Formula	Symmetry	System	measured	Method	Remark	Result
Ti	Fm-3m	-	-	optB88-vdW	-	density of states within about 0.2 eV of the Fermi level 1.701 states/eV per atom; mean Fermi velocity 3.499 10⁵ m/s
NaCl-type CsI	-	(001) biaxial strain, ε∥ = +3%, ε⊥ = 0	-	PET-MAD-S 1.6 (machine-learned potential)	-	energy relative to the unstrained cell 6.837 meV/atom; mean in-plane stress, positive in tension 0.565 GPa
γ-Fe2O4Si	-	under biaxial strain of +3% in the (001) plane	unstrained Fe2O4Si (spinel, Fd-3m): density 4.848 g/cm³ (from X-ray cell)	GGA-PBE	-	density 4.664 g/cm³; mean distance to the nearest neighbour 1.790 Å; shortest distance from Si to its first shell of neighbours 1.672 Å; longest distance from Si to its first shell of neighbours 1.672 Å; strain normal to the (001) plane -2.682 %
monoclinic CrF6FeNa2	C2/m, No. 12	-	-	HSE03	-	net moment 0.80 μB per atom
MoS4W	-	2D sheet	-	HSE	doubtful: the k-points may have missed a band edge, or a crossing of bands	ionization potential 6.10 eV
CaAg4PSb	R3m	-	-	GGA-PBE	-	volume 21.1 Å³ per atom
zinc blende BP	-	under biaxial strain of +1.5% in the (001) plane	BP (F-43m): smallest direct gap 4.25 eV (film, photo- and electroreflectance)	B3LYP	-	calculated smallest direct gap 4.652 eV
MnSe	P63/mmc	at 8 GPa	MnSe (NaCl type, Fm-3m) at ambient pressure: band gap 2.5 eV	revPBE	not the ground state	calculated band gap 0.00 eV
tetragonal Ga2PSb	P4/mmm, No. 123	with the lattice vectors of In2PSb	-	GGA-PBEsol	-	density of states within about 0.2 eV of the Fermi level 0.670 states/eV per atom
rhombohedral Co2NiPd	R-3m, No. 166	under biaxial strain of -2% in the (0001) plane	-	EAM (force field)	-	energy relative to the unstrained cell 10.20 meV/atom; mean in-plane stress, positive in tension -7.067 GPa
Bi2RuVO6	P4/mmm	at 4 GPa	-	SevenNet-l3i5 (machine-learned potential)	-	volume 12.1 Å³ per atom
tetragonal BCTa4	I422, No. 97	-	-	r²SCAN	-	volume 13.2 Å³ per atom
monoclinic Hf3N8Si3	Pm, No. 6	-	-	PET-MAD-S 1.6 (machine-learned potential)	-	energy of formation -1.37 eV per atom
Ag3P	P63/mmc	-	-	GGA-PBEsol	-	volume 17.0 Å³ per atom
trigonal N2SiZn	P3m1, No. 156	-	N2SiZn (Pna21): refractive index 2.179 (film, at 676.4 nm, in the basal plane, TE min guided mode, assumed to be n_x)	GGA-PBE	doubtful	mean electronic relative permittivity 6.093; long-wavelength refractive index (mean over directions) 2.469
gray tin (Sn)	-	under biaxial strain of -1.5% in the (001) plane	unstrained Sn (Fd-3m): volume 34.19 Å³/atom (diffraction)	r²SCAN	-	volume 34.8 Å³ per atom